Task: estimate the r2SCAN+D3(BJ) result for osmium(VIII) oxide (OsO4) in I-42m, #121 (pressure: 2 GPa).
Answer: cell volume per atom 14.0 Å3/atom
As measured, OsO4 (C2) at ambient pressure has a volume of 16.43 Å³/atom (diffraction).

Q: What does PBE0-1/3+SOC give for Na3H2F in Immm, #71?
A: The cell volume per atom is 13.2 Å3/atom.

Q: What does PET-OMat-S (machine-learned potential) give for ScRh2CuB in P4/mmm, #123?
A: The cell volume per atom is 13.7 Å3/atom.

Task: estimate the PET-OMat-S (machine-learned potential) result for Cu3Au-type HfIr3.
Answer: cell volume per atom 15.6 Å3/atom
As measured, HfIr3 (Pm-3m) has a volume of 15.13 Å³/atom (diffraction).

Q: What does PBEsol give for ordered Al0.25In0.25Ga0.5As0.75Sb0.25 in Amm2, #38 (+3% isotropic strain within the (001) plane)?
A: The cell volume per atom is 26.3 Å3/atom.

Task: estimate the HSE06 result for Zn2SnTe2Se2 in P2.
Answer: cell volume per atom 29.2 Å3/atom

Q: What does r2SCAN give for ZnHfN2 in R-3m, #166?
A: The cell volume per atom is 11.1 Å3/atom.

Q: What does r2SCAN give for HgSb2S4 in C2/m, #12?
A: The cell volume per atom is 26.0 Å3/atom.

Q: What does HSE12 give for PtAu5 in C2/m, #12?
A: The cell volume per atom is 17.1 Å3/atom.

Q: What does PBEsol give for Nb3Ru4Cu in I4/mmm, #139?
A: The cell volume per atom is 14.7 Å3/atom.

Task: estimate the LDA result for CaScCu2Ga2 in P-3m1, #164.
Answer: cell volume per atom 17.3 Å3/atom

Task: estimate the PBEsol result for Li2YO6I in R-3 (at 8 GPa).
Answer: cell volume per atom 10.8 Å3/atom

Task: estimate the PET-MAD-S 1.6 (machine-learned potential) result for YCuZnAl in R3m.
Answer: cell volume per atom 18.4 Å3/atom

Task: estimate the LDA result for ordered Ba0.5Sr0.5Cu2O2 in I-4m2, #119.
Answer: cell volume per atom 14.7 Å3/atom

Task: estimate the rSCAN result for V4ZnGeC2 in P-6m2, #187.
Answer: cell volume per atom 11.8 Å3/atom

Task: estimate the optB86b-vdW result for NaLuO2 in P6_3/mmc, #194 (pressure: 2 GPa).
Answer: cell volume per atom 13.0 Å3/atom

Q: What does PET-OMAD-S (machine-learned potential) give for AlN in Fm-3m?
A: The cell volume per atom is 8.3 Å3/atom.
In the lab, AlN (P63mc) shows a volume of 10.43 Å³/atom (diffraction).

Task: estimate the HSE06+D3(BJ) result for ordered W0.75Mo0.25S0.75Se1.25 in P3m1, #156 (pressure: 4.5 GPa).
Answer: cell volume per atom 17.1 Å3/atom

Q: What does PET-OMat-S (machine-learned potential) give for TaMnIrRh in Pmmm, #47?
A: The cell volume per atom is 14.7 Å3/atom.

Task: estimate the PET-OMAD-S (machine-learned potential) result for C15 Laves phase BaPt2.
Answer: cell volume per atom 20.6 Å3/atom

Q: What does LDA give for ordered Ga0.5Al0.5Se0.5S0.5 in P3m1, #156 (-1% isotropic strain within the (0001) plane)?
A: The cell volume per atom is 22.3 Å3/atom.

Q: What does LDA give for InAl2PAs2 in Imm2, #44 (pressure: 1 GPa)?
A: The cell volume per atom is 22.7 Å3/atom.

Q: What does PBEsol give for TiCu3 in Pm-3m, #221?
A: The cell volume per atom is 12.8 Å3/atom.

Q: What does LDA give for ZrNbC2 in R-3m, #166?
A: The cell volume per atom is 11.7 Å3/atom.

Task: estimate the PET-OMat-S+D3(BJ) (machine-learned potential) result for ordered Sc0.5In0.25Al0.25N in R-3m, #166.
Answer: cell volume per atom 10.8 Å3/atom

Task: estimate the PBEsol result for ordered TaAl0.75Ga0.25B in Cm, #8 (remark: doubtful: it relaxed to a cell whose proportions differ from the given one's by over 8%).
Answer: cell volume per atom 12.4 Å3/atom

Q: What does r2SCAN give for CaIn2O4 in Cmcm (+1% biaxial strain in the (100) plane)?
A: The cell volume per atom is 12.8 Å3/atom.

Q: What does r2SCAN give for ordered LaP0.8As0.2 in Immm, #71?
A: The cell volume per atom is 28.3 Å3/atom.

Q: What does PBEsol give for MgCu2SiSeTe3 in Cm, #8 (+1.5% isotropic strain within the (001) plane)?
A: The cell volume per atom is 25.9 Å3/atom.

Task: estimate the vdW-DF3-opt2 result for Ta2Te in P4/nmm, #129.
Answer: cell volume per atom 21.6 Å3/atom

Q: What does HSE06 give for Mg5S2SeTe2 in R3m?
A: The cell volume per atom is 27.5 Å3/atom.

Task: estimate the HSE06 result for MoIr5 in Cmmm, #65.
Answer: cell volume per atom 14.2 Å3/atom